DFT results

- AlV3 (No. 123), -2.4% (100) biaxial strain: HSE06 hybrid DFT electronic DOS in a window of about ±0.2 eV centered on the Fermi energy 0.594 states/eV per atom, mean magnitude of the group velocity on the Fermi surface 3.157 10⁵ m/s, strain energy per atom 15.73 meV/atom, average in-plane stress (tensile positive) -7.599 GPa
- LiPbRhTi (No. 216): BLYP (remark: doubtful) mean electronic dielectric constant ε_∞ 26.02, isotropically averaged refractive index n(λ → ∞) 5.101
- Bi2Sb2S3Te3 (R-3m): r²SCAN+rVV10 (remark: doubtful: it includes the strain energy of another functional's geometry) E_f -0.29 eV atom⁻¹
- GeSi5 (No. 44), uniaxially strained by -1.5% along [010]: DFT (PBEsol) (remark: doubtful) mean electronic dielectric constant ε_∞ 13.85, lattice thermal conductivity (κ_xx + κ_yy + κ_zz)/3 at 300 K 53.20 W/(m K), mean κ_lat of the monoisotopic crystal at T = 300 K 57.86 W/(m K), isotropically averaged refractive index n(λ → ∞) 3.722
- C15b Cu4MgSn, +2% (001) biaxial strain: DFT (PBEsol) electronic DOS in a window of about ±0.2 eV centered on the Fermi energy 0.158 states/eV per atom, strain energy per atom 6.631 meV/atom, average in-plane stress (tensile positive) 3.632 GPa
- LaOTiY2 (No. 123): r2SCAN meta-GGA c-axis resistivity–mean free path product 11.99 10⁻¹⁶ Ω m²
- Ca2F2Se (No. 164): r2SCAN meta-GGA cell volume per atom 18.4 Å3/atom
- C2HgN2 (No. 122), P = 1 GPa: HSE06+D3(BJ) (remark: without LO-TO splitting) maximum zone-center phonon frequency (no LO-TO splitting) 2325 1/cm; vs observed: C2HgN2 (I-42d) at ambient pressure: highest zone-centre phonon 2194 cm⁻¹ (infrared spectroscopy)
- CsNaCrCl6 (P312): r2SCAN meta-GGA (remark: doubtful: the run may have ended in a false, metastable or unconverged electronic or spin state) electronic DOS in a window of about ±0.2 eV centered on the Fermi energy 0.901 states/eV per atom, electron spin polarization in an energy window around E_F 87.69 %
- AuCsMnTe2 (No. 67): MACE-MPA-0 (machine-learned potential) (remark: not the ground state) G_Hill 6.37 GPa, Young's modulus E in the Hill approximation 16.81 GPa, Poisson's ratio (Voigt–Reuss–Hill average) 0.320, v_L (polycrystal) 2.032 km/s, aggregate shear-wave velocity V_S 1.045 km/s, Debye temperature Θ_D from the average sound velocity 105.1 K
- Ca6Se8Zr (No. 225), -1.2% (111) biaxial strain: DFT (PBEsol) (remark: without LO-TO splitting) maximum zone-center phonon frequency (no LO-TO splitting) 265 1/cm
- CsHgRbTe (No. 216): TASK median energy of optical transitions 6.689 eV
- Nb5Ni (No. 65), -1% (001) biaxial strain: r2SCAN meta-GGA cell volume per atom 16.6 Å3/atom; vs observed: unstrained Nb5Ni (Fd-3m): volume 16.44 Å³/atom (diffraction)
- CdSiF6 (Fm-3m): r²SCAN+D4 (remark: without LO-TO splitting) maximum zone-center phonon frequency (no LO-TO splitting) 729 1/cm
- Co2MnSn (No. 225), +3% (001) biaxial strain: DFT (PBEsol) (remark: without LO-TO splitting) maximum zone-center phonon frequency (no LO-TO splitting) 237 1/cm
- Au5Pt (No. 123): HSE06 hybrid DFT cell volume per atom 17.1 Å3/atom